DFT results

DFT (r2SCAN) run on (101̄3) CoGd surface (P6₃/mmc, hexagonal) finished: surface energy γ = 1.4 J/m2
DFT (r2SCAN) run on CuHgNa₄O₃ (P4/mmm, tetragonal) finished: E_f = -1.1 eV/atom
hybrid DFT (HSE06) run on Ba₃O₇Ti₂ (Fmm2, orthorhombic) finished: calculated band-gap energy = 3.9 eV
DFT (r2SCAN) run on SrRh2Se4 (Pca21) finished: E_f = -1.0 eV/atom
r²SCAN+rVV10 run on SSb₄Tl₂ (P3̄m1, trigonal) finished: atomic volume = 32 A^3/atom
r²SCAN+U run on GeMn₂O₆W (P2₁/c, monoclinic) finished: atomic volume = 10 A^3/atom
DFT (r2SCAN) run on Ag3InHfO5 (Cm) finished: magnetization M = 0.0 Bohr magnetons per atom
DFT (r2SCAN) run on PdB3 (P-1) finished: E_f = 0.0 eV/atom
DFT (r2SCAN) run on Ag₃Ba₃V₄ (Cmcm, orthorhombic) finished: atomic volume = 27 A^3/atom
DFT (r2SCAN) run on O₅Ru₂Zn₂ (Pmn2₁, orthorhombic) finished: max. atomic moment = 1.01 Bohr magnetons, magnetization = 0.01 T, spin polarization ratio at the Fermi energy (absolute value) = 24 %
r²SCAN+rVV10 run on BInSe₅Sn (P1, triclinic) finished: magnetization M = 0.0 Bohr magnetons per atom
hybrid DFT (HSE06) run on As2TeSeS (P21/c) finished: calculated band-gap energy = 1.4 eV
the RPA on the volume (on r²SCAN's orbitals) run on hcp Ru (P63/mmc) finished: V0 (RPA) = 13.64 A^3/atom [measured: volume = 13.57 Å³/atom (diffraction)]
r²SCAN+U run on CrO₅S (P2₁2₁2₁, orthorhombic) (remark: the magnetic order is undecided) finished: max. atomic moment = 1.86 Bohr magnetons, magnetization = 0.28 T, FM stabilisation energy against the most favourable competing order = 2 meV per magnetic atom
r²SCAN+rVV10 run on BiSSb (Pmmn, orthorhombic) finished: E_f = -0.1 eV/atom
AFQMC on cohesion (with the RPA's size correction) run on Y2Zr2O7 (P-1) finished: E_coh (AFQMC) = 7.45 eV/atom, fraction of the cohesive energy due to electron correlation = 30 %
r²SCAN+U+rVV10 run on CaCu₃O₁₂Tc₄ (Im3̄, cubic) finished: volumetric mass density = 6.47 g/cm³, ΔE vs. competing phases = -18 meV/atom
PBEsol+DMFT at 600 K with a fixed double counting, paramagnetic run on Sc3TiPd4Sb4 (P-43m), double counting: fixed, bands: pbesol, kelvin: 600 finished: DMFT gap in the paramagnetic phase = 0.0 eV, m*/m_band (DMFT) = 1.30, DMFT-calculated electronic heat capacity coefficient per f.u. = 17.7 mJ/(mol K²), max. long-lived local moment mz (DMFT, PM phase) = 0.64 Bohr magnetons, largest single-axis instantaneous local moment from dynamical mean-field theory = 1.70 Bohr magnetons
DFT (r2SCAN) run on Al₃Co (C2/m, monoclinic), NM calculation finished: volumetric mass density = 4.07 g/cm³, atomization energy per atom = 4.24 eV/atom, N(EF) = 0.239 per eV per atom
DFT (r2SCAN) run on MnNiGe (F-43m), (110) surface finished: vacuum work function = 4.4 eV
DFT (r2SCAN) run on LaSiSr₂ (Pnma, orthorhombic) finished: max. atomic moment = 0.24 Bohr magnetons, magnetization = 0.00 T, spin polarization ratio at the Fermi energy (absolute value) = 0.00 %, FM stabilisation energy against the most favourable competing order = -17 meV per magnetic atom
DFT (r2SCAN) run on Ge₃Ni (C2/m, monoclinic) finished: calculated band-gap energy = 0.0 eV
r²SCAN+U run on Sr3MnO5 (P4/nmm) finished: calculated band-gap energy = 1.3 eV
DFT (r2SCAN) run on Li5(B2H7)2(BH4)3 (Cmmm) finished: magnetization M = 0.0 Bohr magnetons per atom